DFT results

[r²SCAN] GaSb2Se [C2/m], started as P-1 (remark: doubtful: it relaxed to a cell whose proportions differ from the given one's by over 8%): volume = 32.7 Å³/atom
[GGA-PBEsol] Cu2ZnSnS3Se [Cc, No. 9], +3% biaxial strain in the (001) plane: volume = 20.9 Å³/atom
[HSE] Mn-Fe-Pt-Pd compound MnFePtPd [Imm2, No. 44] (remark: doubtful: it relaxed to a cell whose proportions differ from the given one's by over 8%): volume = 15.0 Å³/atom
[LDA] Xe [Im-3m]: volume = 50.9 Å³/atom
[GGA-PBEsol] palladium telluride (PdTe5) [C2/m, No. 12], +1% biaxial strain in the (001) plane (remark: doubtful: it relaxed to a cell whose proportions differ from the given one's by over 8%): volume = 27.7 Å³/atom
[GGA-PBEsol] InAl2NAs2 [P3m1, No. 156]: volume = 19.9 Å³/atom
[PET-OMat-S (machine-learned potential)] cadmium zinc selenide (CdZn6Se7) [R3m, No. 160], -0.75% biaxial strain in the (0001) plane: volume = 24.2 Å³/atom
[GGA-PBEsol] strontium carbide (Sr2C3) [Pnnm, No. 58]: volume = 19.5 Å³/atom
[MACE-MPA-0 (machine-learned potential)] Fe7InCN [F-43m, No. 216]: volume = 11.2 Å³/atom
[GGA-PBEsol] gallium aluminum arsenide (Ga2AlAs3) [Cm, No. 8]: volume = 22.8 Å³/atom
[r²SCAN] lead tin copper selenide (PbSnCuSe3) [P21/m, No. 11]: volume = 25.2 Å³/atom
[HSE] Ti4CoAl3 [Cm], -1% biaxial strain in the (001) plane: volume = 15.2 Å³/atom
[MACE-MPA-0+D3(BJ) (machine-learned potential)] AgInGeS4 [I-4]: volume = 23.9 Å³/atom
[GGA-PBEsol] PtCu6Tl [P-6m2]: volume = 13.2 Å³/atom
[SevenNet-0 (machine-learned potential)] perovskite LaNiO3 [R-3c, No. 167], +1.5% biaxial strain in the (0001) plane: volume = 11.9 Å³/atom; vs measured: unstrained LaNiO3 (R-3c): volume = 11.25 Å³/atom (diffraction)
[r²SCAN] KAuPSe3 [C2/m], -1.2% uniaxial strain along [100]: volume = 27.6 Å³/atom
[PET-MAD-S 1.6 (machine-learned potential)] cesium scandium silver hydride (Cs2ScAgH6) [Fm-3m, No. 225]: volume = 16.4 Å³/atom
[GGA-PBEsol] In2Au4SbBi [Cccm, No. 66]: volume = 23.0 Å³/atom
[PET-MAD-S 1.6+D3(BJ) (machine-learned potential)] ScHSSe [Cmc21, No. 36], +2% biaxial strain in the (010) plane: volume = 22.2 Å³/atom
[HSE] Li2SiSe2S [Cmc21, No. 36]: volume = 21.7 Å³/atom
[GGA-PBEsol] lead telluride (PbTe) [P63/mmc, No. 194], +1% uniaxial strain along [0001]: volume = 34.0 Å³/atom; vs measured: unstrained PbTe (Fm-3m): volume = 29.18 Å³/atom (diffraction)
[LDA] barium tin chloride (BaSnCl4) [P4/mmm, No. 123]: volume = 27.5 Å³/atom
[HSE] plutonium ruthenium carbide (PuRu3C) [Pm-3m, No. 221]: volume = 14.0 Å³/atom
[r²SCAN] CGe13Si2 [P3m1, No. 156], +1% biaxial strain in the (0001) plane: volume = 21.5 Å³/atom